Computed values

[GW (G₀W₀@HSE06)] triclinic HfMg4Ge3O12 (P-1): calculated band gap = 6.16 eV
[GGA-PBEsol] rhombohedral W2TaN3 (R32): calculated band gap = 0.00 eV
[GW (G₀W₀@HSE06)] orthorhombic SbF3 (Cmcm): calculated band gap = 6.54 eV [observed: SbF3 (Ama2): optical gap 4.3 eV (UV-vis-NIR absorption edge)]
[HSE06 hybrid DFT] tetragonal TaInO4 (I41/a): calculated band gap = 4.24 eV
[HSE06 hybrid DFT] trigonal Zr3S4Te2 (P-3m1), at 1.5 GPa: calculated band gap = 0.00 eV
[r2SCAN meta-GGA] orthorhombic MoLaN3 (Pmc21), uniaxial strain ε = -0.8% along [010]: calculated band gap = 0.89 eV
[DSH] monoclinic AuKCl2 (C2/m): calculated band gap = 7.62 eV
[revPBE0] triclinic HgZnCd4Se6 (P1): calculated band gap = 1.98 eV
[DD-r2SCANH] monoclinic In2Ge2O7 (P21/c): calculated band gap = 5.17 eV [observed: In2Ge2O7 (C2/m): band gap 4.43 eV]
[optB88-vdW] β-TeO3, (11-20)-plane biaxial strain: -4.5%, cell clamped out of plane: calculated band gap = 0.93 eV [observed: unstrained TeO3 (R-3c): optical gap 3.1 eV (at an unstated temperature, by diffuse reflectance)]
[HSEsol] tetragonal Mo2W2Ge3Si5 (P4mm): calculated band gap = 0.00 eV
[HSE06 hybrid DFT] trigonal B2NP (P3m1), ε_biax = +3% in the (11-20) plane: calculated band gap = 1.12 eV